Calculated properties

* strontium barium lead telluride Sr2BaPbTe4 (space group P2/m, #10): PBEsol bulk modulus B_0 36 GPa
* InAlP2 (space group Pmmn): MACE-MPA-0 (machine-learned potential) softest optical mode frequency at q = 0 (negative if unstable) 23.01 cm^-1
* In7NAs6 (space group R3m, #160): HSE06 calculated band gap E_g 0.00 eV
* STO (space group P21/m, #11), +3% strain along [001], no Poisson relaxation: PBEsol softest optical mode frequency at q = 0 (negative if unstable) 59.32 cm^-1, direction-averaged optical dielectric constant 3.550, n_avg (long-wavelength limit, mean over directions) 1.884; vs measured: unstrained SrTiO3 (cubic perovskite, Pm-3m): electronic permittivity = 5.1 (single crystal, ellipsometry); unstrained SrTiO3 (phase not stated): refractive index = 2.38 (4.2 to 300 K)
* Hf5Pt3 intermetallic (space group P-4m2, #115), +3% [001] uniaxial strain: r2SCAN average DOS within approximately ±0.2 eV of the Fermi level 0.675 states/eV per atom, elastic strain energy 13.65 meV per atom, uniaxial stress σ (positive in tension) 7.497 GPa
* hexagonal gadolinia, +1.12% shear, axes [1-100] and [0001]: r2SCAN softest optical mode frequency at q = 0 (negative if unstable) 103.6 cm^-1
* AgIn3As2Te2 (space group P-4m2, #115): r2SCAN length of lattice vector a 4.414 Å, unit-cell parameter c 12.80 Å, density 5.706 g cm⁻³, average nearest-neighbor distance 2.705 Å
* pyrite-type stannic oxide, -0.5% [111] uniaxial strain: N12 softest optical mode frequency at q = 0 (negative if unstable) 90.15 cm^-1
* Mg3Ca intermetallic (space group Pm-3m, #221), keeping the Mg3Y lattice: HSE06 (remark: without LO-TO splitting) maximum zone-center phonon frequency (no LO-TO splitting) 245 cm^-1
* strontium scandium copper telluride SrScCuTe3 (space group Cmcm, #63): PBEsol bulk modulus B_0 45 GPa
* TiNi2Al3 (space group P-3m1): HSE06 average DOS within approximately ±0.2 eV of the Fermi level 0.392 states/eV per atom
* InAl2P2Sb (space group Cm): PET-OMat-S (machine-learned potential) volume per atom 25.4 Å3/atom
* Pt3S2Se2Te2 (space group Cm, #8): optPBE-vdW (remark: doubtful: it relaxed to a cell whose proportions differ from the given one's by over 8%) average DOS within approximately ±0.4 eV of the Fermi level 0.293 states/eV per atom
* yttrium palladium silicide YPd5Si (space group P4/mmm, #123): PBEsol elastic tensor component C33 258.6 GPa, elastic tensor component C44 59.38 GPa, Poisson's ratio (Hill) 0.325, longitudinal wave speed c_L in a polycrystal 5.079 km s⁻¹, polycrystalline shear wave velocity 2.585 km s⁻¹, elastic-constant Debye temperature T_D 342.7 K
* europium manganese phosphide EuMn2P2 (space group P-3m1, #164), keeping the EuMn2As2 lattice: r2SCAN average DOS within approximately ±0.2 eV of the Fermi level 0.948 states/eV per atom, spin polarization P close to the Fermi level 45.92 %, largest single-site spin moment (m_max) 6.925 μ_B
* tantalum tungsten nitride Ta2WN3 (space group Cm, #8): PBEsol electrical resistivity at 300 K 30.1 uOhm cm
* barium niobium oxide Ba2Nb2O7 (space group C2/m, #12), +1.5% [010] uniaxial strain: r2SCAN static dielectric constant κ 8.0
* ZnSiAs2 (space group Pna21): PBEsol (remark: doubtful) static dielectric constant κ 14.0
* NiAgPb4 intermetallic (space group P4/mmm, #123): r2SCAN volume per atom 25.9 Å3/atom
* TaPd2Ni intermetallic (space group P4/mmm, #123): r2SCAN magnetic moment per atom 0.20 μB/atom
* BaLa2Fe intermetallic (space group R3m, #160): r2SCAN volume per atom 36.2 Å3/atom
* NaPtPS4 (space group I4/mcm), at 0.5 GPa: HSE06 calculated band gap E_g 2.56 eV
* silver iron bromide Ag2FeBr4 (space group Cmmm, #65): PBEsol volume per atom 25.0 Å3/atom
* BaLaZn2Ge2 (space group P-3m1), on the lattice of BaLaZn2Si2: vdW-DF average DOS within approximately ±0.2 eV of the Fermi level 0.498 states/eV per atom
* K2SiCl6 (space group Fm-3m, #225): N12 calculated band gap E_g 3.56 eV
* BaPdZn2In intermetallic (space group Imm2, #44), at 2 gigapascals: PBEsol softest optical mode frequency at q = 0 (negative if unstable) -27.58 cm^-1
* ZrTi2Ag3Zn3In3 (space group Cmm2, #35): WC (remark: doubtful: it includes the strain energy of another functional's geometry) formation enthalpy -0.16 eV per atom
* indium gallium arsenide InGaAs2 (space group Cm, #8), ε_biax = +1.5% in the (001) plane: SG4 volume per atom 25.7 Å3/atom
* titanium tungsten nitride TiWN2 (space group Pmmn, #59): PBEsol volume per atom 9.6 Å3/atom
* YCo2SiP (space group I4mm): SevenNet-l3i5 (machine-learned potential) elastic tensor component C44 71.66 GPa, Poisson's ratio (Hill) 0.300, longitudinal wave speed c_L in a polycrystal 6.114 km s⁻¹, polycrystalline shear wave velocity 3.268 km s⁻¹, elastic-constant Debye temperature T_D 447.6 K
* CdZnSi2P4 (space group I-4, #82): r2SCAN+SOC formation enthalpy -0.33 eV per atom
* wurtzite boron phosphide (space group P63mc, #186), ε_biax = +1.5% in the (10-10) plane: GFN1-xTB (tight binding) calculated minimum vertical band gap 2.457 eV; vs measured: BP (F-43m): smallest direct gap = 4.25 eV (film, photo- and electroreflectance)